Simulation summary

Calculations on monoclinic AsTaO<sub>4</sub> [Pc] with DFT-PBEsol yield an As–neighbour distance averaged over the 3 closest atoms of 1.842 angstrom.
Calculations on a (11-20) slab of hexagonal intermetallic NiCu [P-6m2] (8.6 Å slab) with DFT (r2SCAN) yield a theoretical VBM–CBM gap of 0.0 eV.
As measured, HfSiO4 (I41/amd) has a = 6.572, c = 5.963 Å (zircon) and a density of 7 g/cm³ (hafnon, zircon type). Calculations on zircon-type hafnium silicate with DFT-PBEsol yield a lattice parameter a of 6.561 angstrom, a c-axis lattice parameter of 5.961 angstrom, a crystal density of 7.003 g/cc, a mean nearest-neighbour (NN) spacing of 1.710 angstrom and a shortest nearest-neighbor distance of 1.632 angstrom.
With DFT-PBE, we obtain for the (010) surface of W2SiGe3 [Amm2] (9.4 Å film) a workfunction of 4.4 eV.
With DFT-PBEsol, we obtain for rhombohedral Hf<sub>5</sub>CN<sub>4</sub> [R-3m] an electronic density of states near the Fermi level (within about 0.4 eV) of 0.277 states/eV per atom.
With DFT-PBE, we obtain for the neutral aluminum vacancy in monoclinic ordered MgAl<sub>0.5</sub>In<sub>0.5</sub> [P2/m] (32-atom supercell, referenced to the pure elements) (remark: doubtful: it includes the strain energy of another functional's geometry) an E<sub>f</sub> of 0.4 eV.
Calculations on a (100) film of rubidium gallium fluoride (RbGaF<sub>4</sub>) (thickness t ≈ 7 Å (ordered-cell indices), Cl substitution at the outermost F sites) with DFT (LDA) yield an E<sub>vac</sub> − E<sub>VBM</sub> of 8.2 eV.
Calculations on a neutral Rb interstitial in RbLuS2 [R-3m] (28-atom cell, from the pure elements) with DFT-PBE yield an E<sub>f</sub> of 3.3 eV.
With DFT (LDA), we obtain for a (0 0 1) slab of monoclinic intermetallic AlCu [C2/m] (21.6 Å slab) (remark: doubtful: it includes the strain energy of another functional's geometry) a surface energy σ of 1.2 J/m^2.
Calculations on a (0 1 0) slab of thenardite (sodium sulfate) [Fddd] (9.8 Å slab) with HSE03 yield an electron affinity (EA) of 1.9 eV.
With DFT (LDA), we obtain for a (0 1 0) slab of orthorhombic intermetallic PdAuSn<sub>8</sub> [C222] (17.3 Å slab) a workfunction of 4.1 eV.
Calculations on the neutral germanium vacancy (next to 2 Ge and 2 Sn) in orthorhombic Si<sub>3</sub>Ge<sub>2</sub>Sn [Imm2] (simulation box of 30 atoms) with DFT-PBEsol yield a theoretical energy gap between occupied and unoccupied states of 0.000 eV.
With DFT-PBEsol, we obtain for a sheet of ordered GaSe<sub>0.5</sub>S<sub>0.5</sub> a lattice parameter a of 3.680 angstrom and a vertical height h between the lowest and highest atoms of 4.710 angstrom.
Calculations on the (11-20) surface of CuPt-ordered Ga2AsSb [R3m] (8.3 Å film) with DFT (r2SCAN) (remark: doubtful: it includes the strain energy of another functional's geometry) yield a surface energy σ of 0.6 J/m^2.
With DFT (r2SCAN), we obtain for Mg substituting for V in a sheet of VCl3 (25% Mg) a workfunction of 6.8 eV.
In the lab, ZnO (P63mc) shows a band gap of 3.28 eV (powder, 300 K, photoluminescence). Calculations on rock-salt ZnO [Fm-3m] with HSE06+D3(BJ) yield a theoretical maximum gap around the Fermi energy of 2.711 eV and a theoretical energy gap between occupied and unoccupied states of 2.711 eV.